compound, symmetry, case, theory, remark, result, expt.
ordered Ta2.5Nb2.5W, C2/m, -, DFT-r2SCAN, -, incompressibility 207 GPa, -
Ta3Ru5B2, P4/mbm, -, DFT-r2SCAN, -, Wulff shape elongation 1.03; flatness of the equilibrium crystal habit 1; Wulff area ratio A_{hkl}/A_total for the dominant form 35.3 %; average surface energy of the equilibrium crystal shape 3.15 J/m²; 5 nm particle formation energy -0.260 eV/atom; sphericity (Wulff construction) 0.97, -
InSb2Se3, P-3m1, -, DFT-HSE06, without spin-orbit coupling, calculated E_gap 0.00 eV, -
ordered W0.6875Mo0.3125, Pm, -, DFT-r2SCAN, -, formation enthalpy 0.00 eV/atom, -
CrTaSe5, P2_1/m, (101) facet, r²SCAN+rVV10, -, WF 5.19 eV, -
HfZr3N2, P-3m1, dilute Ca solute, DFT-r2SCAN, -, dissolution energy of calcium 1.50 eV; enthalpy of solution of Ca at saturation 1.50 eV; V(cell with one Ca solute) − V(pristine cell) 6.2 Å³, -
Ba2PbOsO6, C2/m, -, DFT-r2SCAN, -, magnetic moment 0.20 Bohr magnetons per atom, -
Ba2LaPaO6, Fm-3m, -, DFT-r2SCAN, -, formation enthalpy -3.49 eV/atom, -
Bi8Zn16NbV7O48, P1, -, DFT-r2SCAN, -, shear modulus 33 GPa; E 86 GPa, -
sodium indate, R-3m, -, DD-RSH-CAM with spin-orbit coupling, -, calculated E_gap 5.10 eV, "band gap = 3.85 eV (powder, diffuse reflectance)"
Mn3Ir, P6_3/mmc, (20-21) facet, DFT-r2SCAN, -, WF 4.27 eV, -
AuIn2, Fm-3m, (100) surface, r²SCAN+rVV10, -, surface formation energy 0.97 J/m², -